Computed values

At the r2SCAN meta-GGA level, CuReN2 in P63/mmc shows a theoretical minimum direct band gap of 0.73 eV.

According to r2SCAN meta-GGA, NiGaSb in F-43m has an E_form of -0.23 eV/atom.

At the r2SCAN meta-GGA level, LaAg2Sn2 in I4/mmm shows a D_calc of 7.97 g/cm3, a formation energy with respect to competing phases of 0 meV per atom, a cohesive energy of 3.71 eV/atom and a DOS at the Fermi level of 0.25 per eV per atom.

According to DFT (PBEsol), Na3BO3 in Cmc21 has a V/N of 12.0 Å^3/atom. When Na3BO3 (P21/c) is measured, the volume is 12.18 Å³/atom (diffraction).

According to r2SCAN's bands with HSE06's correction to the gap (with spin-orbit coupling), HfS2 in P63mc (temperature: 600, doping: 21) has a theoretical band gap (+) or band overlap (−) with spin–orbit coupling of 1.93 eV.

According to a learned potential, Reuss's bound at 300 K, on a structure that the potential relaxed and DFT didn't, AlRhSb2O8 in Imm2 has a Reuss bulk modulus at 300 K from a machine-learning interatomic potential of 226.8 GPa.

At the HSE06 hybrid DFT level, TlSb2O3I in R3 shows a theoretical minimum direct band gap of 3.09 eV.

At the r2SCAN+rVV10 level, ordered Sr0.5Ca0.5I0.5Br1.5 in P21/c shows a lowest zone-center optical phonon frequency of 33 cm-1, a highest zone-centre vibrational frequency including the LO shift of 225 cm-1 and a mean polar phonon frequency of 86 cm-1.

According to r2SCAN meta-GGA, Sc3CuAl3Ge2 in P-62m has a theoretical VBM–CBM gap of 0.00 eV.

At the DFT (PBE) level, LuIrSi in Pnma shows a D_calc of 12.67 g/cm3, a formation energy with respect to competing phases of -78 meV per atom, a cohesive energy of 6.43 eV/atom and a DOS at the Fermi level of 0.32 per eV per atom.

At the BSE on r2SCAN level, Cs2LiAlF6 in R-3m shows a X-ray linear dichroism (XLD) at the lithium K edge of 20.600 Mb and an energy of the first Li K-edge peak below the conduction band minimum (BSE) of 3.3 eV.

According to HSE06 hybrid DFT, BaSrNCl in P21/m has a theoretical minimum direct band gap of 2.32 eV.

At the HSE06 hybrid DFT level, CsTiBO4 in Imm2 shows a theoretical VBM–CBM gap of 4.96 eV.

At the HSE06 hybrid DFT level, BiGaO3 in P4mm shows a theoretical minimum direct band gap of 3.81 eV.

According to r2SCAN meta-GGA, Nb2MoOs in Fm-3m has a D_calc of 12.03 g/cm3, a formation energy with respect to competing phases of -82 meV per atom, a cohesive energy of 6.97 eV/atom and a DOS at the Fermi level of 0.33 per eV per atom.

At the r2SCAN with spin-orbit coupling level, WMo2Te6 in R3m shows a r²SCAN valence-band split-off gap Δso of 0.157 eV, a r2SCAN spin splitting at the valence band maximum of 0.000 meV, a Rashba parameter at the VBM (r2SCAN) of 0.01 eV Å, a spin splitting at the bottom of the conduction band with the r2SCAN meta-GGA of 56 meV and a valence-band-edge valley splitting calculated with r²SCAN of 0.000 meV.